compound, symmetry, system, method, remark, volume [Å³/atom], measured
Zn2HgS2Te, I-4m2, at 6 GPa, DFT (PBEsol), -, 22.1, -
AgCo2Mg6, "P-3m1, No. 164", -, SCAN+rVV10, -, 17.5, -
Ti6PtIn, Pm-3, at 6 GPa, MACE-MPA-0 (machine-learned potential), -, 16.1, -
MnS, R-3m, -, r2SCAN+rVV10, -, 17.0, MnS (F-43m): volume 21.95 Å³/atom (diffraction)
K2PdS2, Cmc21, -, OFR2, -, 24.2, -
WRuNiSi3, R3m, -, PET-OMat-S (machine-learned potential), -, 14.9, -
F6InKLi2, "R-3, No. 148", -, DFT (PBEsol), -, 15.0, -
C2Mo2N3Ti3, "R3m, No. 160", pressure: 5 GPa, DFT (PBEsol), -, 9.5, -
Co3Ni, "I4/mmm, No. 139", +2% strain applied along the [110] axis, SevenNet-0 (machine-learned potential), -, 11.0, -
NbRu4VZn2, "P4/mmm, No. 123", -1% strain applied along the [110] axis, DFT (PBEsol), -, 13.7, -
Mg2Ta2O7, C2/m, -1.5% uniaxial strain along [100], PET-MAD-S 1.6 (machine-learned potential), -, 13.6, -
delta-Ni3Ta, -, +1% strain applied along the [100] axis, EAM (force field), -, 12.0, unstrained Ni3Ta (Pmmn): volume 12.22 Å³/atom (diffraction)
AgAuCl5Cs2F, "Fmm2, No. 42", -, PET-MAD-S 1.6+D3(BJ) (machine-learned potential), -, 27.4, -
AlCoCu, "I4mm, No. 107", -0.75% strain applied along the [100] axis, r2SCAN meta-GGA, -, 11.5, -
Hf3Te2, "I4/mmm, No. 139", "biaxial ε∥ = -1.2%, (001) plane", HSE06+D3(BJ), -, 22.5, -
Ag4F2S, "I4/mmm, No. 139", -, DFT-LDA, -, 17.6, -
AuSn, "P6/mmm, No. 191", -, r2SCAN meta-GGA, -, 24.3, AuSn (P63/mmc): volume 22.35 Å³/atom (diffraction)
Ca2O6SnTi, "Fm-3m, No. 225", -, r2SCAN+rVV10, -, 12.1, -
Mo4V5, "P-3m1, No. 164", -, HISS, -, 13.9, -
In4ScTa2, "I4/mmm, No. 139", -, HSE06 hybrid DFT, -, 21.1, -
plutonium disilicide, "Cmmm, No. 65", -, HSE06 hybrid DFT, doubtful: the cell isn't fully relaxed, 18.9, PuSi2 (I41/amd): volume 17.99 Å³/atom (diffraction)
C7H4Cl2O, "P21, No. 4", -, vdW-DF3-opt1, -, 11.8, "volume 12.56 Å³/atom (120 K, diffraction)"
CrF6Pb, "Fm-3m, No. 225", -, r2SCAN meta-GGA, -, 19.4, -
AlFe14Sn, "Cmmm, No. 65", "biaxial ε∥ = +2%, (010) plane", CHGNet 0.3.0 (machine-learned potential), -, 12.5, -